{"compound": "In3Ga3Al2P8", "space_group": "C2", "method": "HSE06@PBE", "theoretical VBM–CBM gap [eV]": 2.10}
{"compound": "HfSi3O8", "space_group": "C2", "method": "PBEsol", "theoretical VBM–CBM gap [eV]": 5.13}
{"compound": "HfNb2VO8", "space_group": "P2/m", "method": "PBEsol", "theoretical VBM–CBM gap [eV]": 0.00}
{"compound": "CaF2", "space_group": "P42/mnm", "method": "HSE06@PBE", "theoretical VBM–CBM gap [eV]": 8.92, "experiment": "CaF2 (Fm-3m): band gap 12.1 eV (bulk)"}
{"compound": "skippenite (Bi2Se2Te)", "method": "RPBE+D3", "theoretical VBM–CBM gap [eV]": 0.54, "experiment": "Bi2Se2Te (alloy, R-3m): band gap 0.25 eV (ARPES at 10-80 K)"}
{"compound": "ordered TiSe1.5S0.5", "system": "nanosheet", "method": "GFN1-xTB (tight binding)", "theoretical VBM–CBM gap [eV]": 0.43}
{"compound": "ScSbSe2Te", "space_group": "R3m", "method": "HSE06", "theoretical VBM–CBM gap [eV]": 0.75}
{"compound": "InBeN", "space_group": "Cmce", "method": "r²SCAN", "theoretical VBM–CBM gap [eV]": 0.00}